Simulation summary

With PBEsol+DMFT at 1200 K with a fixed double counting, we obtain for Fe3Rh (space group #225) (double counting: fixed, kelvin: 1200) a relative DMFT spectral weight of the magnetic ions at the poorer gap edge (taken as 0 for no gap or a gap set by a wide band) of 0.0 %. With r2SCAN linear response, mean field, we obtain for K2MnPdCl6 (space group #83) (transition: Néel) a T_N^MFA (linear response) of 647 K. With r2SCAN+rVV10, we obtain for KCo2Se2 (space group #139) a formation energy from the elements of -0.60 eV per atom. With r2SCAN, we obtain for Al(SO4)F (space group I212121) a calculated minimum vertical gap between the valence and conduction bands of 6.57 eV. With r2SCAN, we obtain for Cs2TlSrBr5 (space group #26) an atomic volume of 41.5 A^3/atom. Calculations on RbYbO2 (space group #166) with r2SCAN yield a formation energy from the elements of -2.71 eV per atom. With r2SCAN+rVV10, we obtain for Tl2PtI2Cl4 (space group #139) a formation energy from the elements of -0.82 eV per atom. With PBE, we obtain for Cu2OCl2 (space group I41/amd) a largest site-resolved magnetic moment of 0.44 μ_B, a volume magnetization μ0M of 0.00 T, an abs((N_↑ − N_↓)/(N_↑ + N_↓)) at EF of 0.0 % and a min(E_non-FM) − EFM of -33 meV per magnetic atom. Experimentally, Cu2OCl2 (Fddd) has an ordered moment of 0.64 μB (for Cu, powder neutron diffraction). Calculations on PbPtF6 (space group R-3m) with HSE06 yield a calculated bandgap of 3.85 eV. Calculations on Cs5Tl2Mn2F11 (space group Amm2) with r2SCAN+U yield an atomic volume of 21.6 A^3/atom. Calculations on TiVO4 (space group #29) with r2SCAN yield a calculated bandgap of 0.00 eV. With PBE, we obtain for InTaO3 (space group #99) a magnetization M of 0.00 Bohr magnetons per atom. Calculations on sodium lanthanum sulfide (space group #166) with DD-r2SCANH with spin-orbit coupling yield a calculated bandgap of 4.03 eV. With PBE, we obtain for iron(II) fluoride (space group #60) an atomic volume of 12.0 A^3/atom. Experiment gives FeF2 (P42/mnm) a volume of 12.17 Å³/atom (diffraction). With r2SCAN, we obtain for Be2PtS3 (space group #115) a magnetization M of 0.00 Bohr magnetons per atom. With PBEsol+DMFT at 600 K with a fixed double counting, we obtain for MnCo2H3 (space group #65) (double counting: fixed, kelvin: 600) a relative DMFT spectral weight of the magnetic ions at the poorer gap edge (taken as 0 for no gap or a gap set by a wide band) of 0.0 %. With r2SCAN+rVV10, we obtain for CsNiCl3-type cesium cadmium bromide a calculated density of 4.79 g/cm3, a formation energy ΔEcp relative to the most competing phases of -19 meV atom⁻¹ and an E_coh of 2.81 eV per atom. When it is measured, the density is 4.77 g/cm³ (hexagonal). With r2SCAN, we obtain for BaMnAsH (space group #129) a largest site-resolved magnetic moment of 4.01 μ_B, a volume magnetization μ0M of 0.00 T and a min(E_non-FM) − EFM of -415 meV per magnetic atom. With r2SCAN+rVV10, we obtain for CoFeMoO6 (space group #113) an atomic volume of 9.9 A^3/atom. With r2SCAN, we obtain for LiMoTeS (space group F-43m) a formation energy from the elements of -0.83 eV per atom. Calculations on Co4Pt (space group #62) with PBE yield a formation energy from the elements of -0.04 eV per atom. With r2SCAN, we obtain for Na2PdH6 (space group #225) a calculated density of 2.74 g/cm3, a formation energy ΔEcp relative to the most competing phases of 0 meV atom⁻¹ and an E_coh of 2.50 eV per atom. Calculations on LuPaPt2 (space group #26) with r2SCAN yield a formation energy from the elements of -1.22 eV per atom. Calculations on AgFe3O6 (space group #12) with r2SCAN+U yield a calculated minimum vertical gap between the valence and conduction bands of 0.40 eV. With LDA, we obtain for rock-salt lanthanum monosulfide (space group #225) (compare: elements) a volume V calculated within the local density approximation (LDA) of 23.98 A^3/atom and an energy of formation ΔEf (DFT-LDA) of -2.293 eV per atom. When it is measured, the volume is 25.08 Å³/atom (diffraction) and the formation enthalpy is -456 kJ/mol (298 K). Calculations on NiW2Cl8 (space group C2/m) with r2SCAN+U+rVV10 yield a formation energy from the elements of -1.02 eV per atom. Calculations on ScTiNb2CN3 (space group #156) with r2SCAN yield a calculated density of 6.53 g/cm3, a formation energy ΔEcp relative to the most competing phases of 12 meV atom⁻¹, an E_coh of 7.02 eV per atom and a density of states at the Fermi level of 0.04 per eV per atom. With PBEsol, we obtain for Ti5FeGe2 (space group #63) a magnetization M of 0.00 Bohr magnetons per atom. Calculations on Be2MnO3 (space group #44) with r2SCAN yield a calculated density of 3.97 g/cm3, a formation energy ΔEcp relative to the most competing phases of 84 meV atom⁻¹ and an E_coh of 5.76 eV per atom. With r2SCAN+rVV10, we obtain for Ni2CoO6 (space group #162) a formation energy from the elements of -0.97 eV per atom. Calculations on InCrSe3 (space group #160) with r2SCAN+rVV10 yield a formation energy from the elements of -0.68 eV per atom. With r2SCAN, we obtain for LiYb2ZnIn2 (space group #187) a bulk modulus K of 44 GPa.